revPBE gives hcp silver (uniaxial strain ε = +1% along [1-100]) (remark: doubtful) a strain-induced change in total energy of 0.552 meV per atom.

PET-OMAD-S (machine-learned potential) predicts that AlBN2 (R3m) (-1% uniaxial strain along [0001]) has a cell volume per atom of 8.2 Å³ per atom.

PBEsol predicts that B4 zinc oxide (P = 4 GPa) has a computed bandgap of 0.76 eV. When ZnO (P63mc) at ambient pressure is measured, the band gap is 3.37 eV (powder, 10 K, photoluminescence).

PBE predicts that hexagonal TiGe (P63/mmc) has a mean density of states in a window of roughly ±0.2 eV centred on EF of 0.297 states/eV per atom.

PBEsol gives antifluorite lithium telluride (Fm-3m) (P = 3 GPa) a unit-cell edge length a of 6.253 angstrom, a theoretical density of 3.844 g cm⁻³, an avg. NN distance rNN of 2.708 angstrom, a distance from lithium to the closest atom in its first coordination shell of 2.708 angstrom, a distance from Li to its farthest first-shell neighbor of 2.708 angstrom and a volumetric strain of -8.785 %. Experiment gives Li2Te (anti-fluorite, Fm-3m) at ambient pressure a = 6.52 Å (298 K). Experiment gives Li2Te (fluorite, Fm-3m) at ambient pressure a density of 3.39 g/cm³ (X-ray).

PBEsol predicts that β-lithium aluminide has a unit-cell edge length a of 6.320 angstrom, a theoretical density of 1.785 g cm⁻³, an avg. NN distance rNN of 2.737 angstrom and an average distance from Al to its 8 nearest neighbors of 2.737 angstrom. As measured, LiAl (Fd-3m) has a = 6.37 Å (δ, cubic) and a density of 1.725 g/cm³ (δ, cubic).

PBEsol predicts that tetragonal ordered Sc0.5In0.5N (P-4m2) has a lowest zone-center optical phonon frequency (negative if imaginary) of 159.7 cm^-1, a one-third of the trace of the high-frequency dielectric tensor of 6.874, an orientation-averaged phonon thermal conductivity at 300 K of 54.62 W m-1 K-1, a lattice thermal conductivity κ⊥ (normal to c) at 300 K of 63.51 W m-1 K-1, a lattice thermal conductivity κL along c at 300 K of 36.84 W m-1 K-1 and an orientation-averaged phonon thermal conductivity at 300 K for isotopically pure material of 54.91 W m-1 K-1.

PBEsol gives zinc blende indium arsenide a modulus of rigidity (Hill average) of 25.85 GPa, a Young's modulus E in the Hill approximation of 67.19 GPa, an elastic modulus C11 of 78.49 GPa, an elastic modulus C12 of 44.49 GPa, an elastic modulus C44 of 34.25 GPa and a Poisson's ratio (Voigt–Reuss–Hill average) of 0.299. Experimentally, it has a shear modulus of 28 GPa, a Young's modulus of 74 GPa, a C11 of 83.4 GPa (zincblende), a C12 of 45.26 GPa (zincblende, 298 K, n-type, ultrasound), a C44 of 39.6 GPa (single crystal, 298 K, adiabatic) and a Poisson's ratio of 0.28 (polycrystal).

GLLB-SC predicts that zinc blende indium phosphide (F-43m) ((001)-plane biaxial strain: +1.5%, cell clamped out of plane) has a computed bandgap of 1.18 eV. When unstrained InP (zincblende, F-43m) is measured, the band gap is 1.41 eV (0 K).

PBE gives rock salt niobium carbide (P = 2.5 GPa) (remark: without LO-TO splitting) a highest-frequency Γ mode without LO–TO splitting of 519 cm^-1. In the lab, NbC (Fm-3m) at ambient pressure shows a zone-centre TO phonon of 17 THz (zone-centre optical mode, TO and LO not distinguished).

PBEsol predicts that tetragonal ordered Hf0.5Zr0.5N (P4/mmm) has a cell volume per atom of 11.6 Å³ per atom.

PBE gives rock salt lithium chloride (+3.6% equibiaxial strain in (001)) a me* of 0.47 m₀.

MACE-MPA-0 (machine-learned potential) gives rhombohedral NaNGeO (R3m) (remark: doubtful: the cell is unstable against strain in DFT) a modulus of rigidity (Hill average) of 8.14 GPa, a Young's modulus E in the Hill approximation of 21.56 GPa, an elastic modulus C11 of 41.24 GPa, an elastic modulus C12 of 16.99 GPa, an elastic modulus C13 of 4.73 GPa and an elastic modulus C33 of 48.70 GPa.

PET-MAD-S 1.6 (machine-learned potential) gives B3 aluminum antimonide (+3% equibiaxial strain in (110)) a strain-induced change in total energy of 16.67 meV per atom and a ⟨σ∥⟩ (tension positive) of 2.991 GPa.

PBEsol predicts that cubic ordered In0.25Al0.75P (P-43m) (in the unit cell of InAl3As4) has a computed bandgap of 1.60 eV.

BLYP gives B2 cobalt aluminide (+0.75% equibiaxial strain in (111)) a mean density of states in a window of roughly ±0.2 eV centred on EF of 0.492 states/eV per atom, an average vF of 2.951 10⁵ m/s, an unscreened plasma energy averaged over polarisation directions of 3.917 eV, a basal-plane Drude plasma energy ħω_p of 3.908 eV, a c-axis unscreened plasma energy of 3.936 eV and a direction-averaged ρλ of 17.15 10⁻¹⁶ Ω m².